Calculated properties

- Ag16Cd7MnSi8O32 in P1: HSE06 theoretical band-gap energy 1.19 eV
- Ti20Ga15Ge25F in C2, no spin: r2SCAN density ρ 6.56 g/cc, E_coh per atom 4.29 eV/atom, density of states at the Fermi energy 0.453 per eV per atom
- Zr5Hg2In in #139, (101)-oriented surface: r2SCAN surface energy 1.62 J/m²
- C6H4O4N2 in #2: r²SCAN+rVV10 bulk modulus B 25 GPa
- Ba2Mg(AsO4)2 in #14: r2SCAN formation enthalpy -2.42 eV/atom
- Sc2Ti4O9 in #165, (11-20)-oriented surface: r2SCAN surface energy 1.37 J/m²
- Zr4Al2S in #12: r2SCAN modulus of elasticity in shear 56 GPa, Young's modulus 146 GPa
- Sc2Zn3Ga3 in #47, F_i center: r2SCAN (remark: with the framework broken) E_b of one added F atom 2.82 eV
- SrZnAl in #62: r2SCAN average volume per atom 24.1 Å³/atom
- AgHg12Cd11O24 in #12, (010)-oriented surface: r2SCAN surface energy 0.76 J/m²
- Lu5Ga3 in #193, (0001)-oriented surface: r2SCAN surface energy 1.22 J/m²
- MgBeSe2 in I-42d, (110) surface, against: ZnSe: r²SCAN+rVV10 semilocal ionisation potential IP = E_vac − E_V 6.22 eV, semilocal EA 3.05 eV
- praseodymium orthotantalate (PrTaO4) in #14: HSE06 (remark: 4f levels left out) theoretical minimum vertical gap between the valence and conduction bands 5.30 eV
- La4Sb3O4 in #139: r²SCAN+rVV10 theoretical band-gap energy 0.00 eV
- stannite Cu2BeSnS4: r2SCAN bulk modulus B 83 GPa
- Hf2In5 in #127: r2SCAN net magnetization 0.00 μ_B/atom
- 2H-zinc sulfide, (11-20)-oriented surface, atoms: as cut: r²SCAN+rVV10 semilocal ionisation potential IP = E_vac − E_V 5.56 eV, semilocal EA 2.78 eV; vs lab value: ZnS (phase not stated): ionisation energy 7.5 eV, electron affinity 3.82 eV (300 K)
- Mg4ZnSe5 in R3m: a hybrid's calculation of manganese's light (HSE06 ΔSCF on r²SCAN+U's structure, scaled to measurement) E_em(Mn²⁺) 2.206 eV
- SrZnO2 in P3121, (02-21) surface: r2SCAN surface energy 1.06 J/m²
- YTaRu2 in #225, (210)-oriented surface: r2SCAN WF 3.47 eV
- SbSe2 in C2/m, (010) surface, atoms: as cut: r²SCAN+rVV10 semilocal ionisation potential IP = E_vac − E_V 5.19 eV, semilocal EA 4.43 eV
- Li2MgGeTe4 in #82: HSE06 theoretical band-gap energy 1.91 eV
- HgSn3SbP in #11, (20-1)-oriented surface: r²SCAN+rVV10 surface energy 0.45 J/m²
- Hf5ZrON4 in Cm: r2SCAN theoretical band-gap energy 0.00 eV